Formula & Space group & System & measured & Functional & Remark & Result \\
\hline
cinnabar (HgS) & P3221 & -2% biaxial strain in the (0001) plane & unstrained HgS (P3121): band gap = 2.0 eV (red form) & LDA & - & calculated VBM–CBM gap 0.82 eV \\
Nb2Mo2S5Se3 & P3m1, no. 156 & +2.4% biaxial strain in the (0001) plane & - & r2SCAN+D3(BJ) & doubtful & density of states within about 0.4 eV of the Fermi energy 0.374 states/eV per atom \\
Zn3S2Se & I-4m2 & - & - & PBEsol & without LO-TO splitting & highest optical phonon frequency at Γ 321 cm-1 \\
cubic BaZrO3 & Pm-3m, no. 221 & +3% biaxial strain in the (001) plane, other dimensions held & - & PET-MAD-S 1.6+D3(BJ) (machine-learned potential) & - & energy difference ΔE with respect to the unstrained lattice 29.37 meV/atom; half-trace of the in-plane stress tensor (compression negative) 9.842 GPa \\
W2MoO9 & P4/mmm & at 2 GPa & - & PET-OMat-S (machine-learned potential) & - & cell volume per atom 14.1 Å^3/atom \\
Co2PtNiSi4 & Pm, no. 6 & -1.5% biaxial strain in the (001) plane, other dimensions held & - & PET-OMat-S (machine-learned potential) & - & energy difference ΔE with respect to the unstrained lattice 7.813 meV/atom; half-trace of the in-plane stress tensor (compression negative) -6.806 GPa \\
tetragonal Cu2HgI4 & - & +1.2% uniaxial strain along [110] & Cu2HgI4 (I-42m): band gap = 1.96 eV (film, optical measurement) & HSE06 & - & calculated minimum vertical band gap 1.713 eV \\
Cs3Bi7Se12 & Cm, no. 8 & - & - & HSE06@PBE & - & calculated VBM–CBM gap 1.05 eV \\